formula	space group	theory	remark	highest optical phonon frequency at Γ [cm^-1]	measured
triclinic Sn(PF6)F	P1	r²SCAN+rVV10	without LO-TO splitting	844	-
orthorhombic C4H8ClLiO2	P212121	r²SCAN+rVV10	without LO-TO splitting	3117	-
antifluorite Mg2Sn	Fm-3m	r2SCAN	without LO-TO splitting	224	highest zone-centre phonon = 221 cm⁻¹ (antifluorite, ceramic, 300 K, Raman spectroscopy)
monoclinic BaCa2F8	C2/m	r2SCAN	has imaginary modes; without LO-TO splitting	612	-
hexagonal AgCoO2	P63/mmc	r²SCAN+U	without LO-TO splitting	705	-
CaSnS2	P21/m	r²SCAN+rVV10	without LO-TO splitting	294	-
monoclinic TlPaGeO5	C2/c	r2SCAN	has imaginary modes; without LO-TO splitting	832	-
rhombohedral Ba2Hf7O16	R-3	r2SCAN	without LO-TO splitting	772	-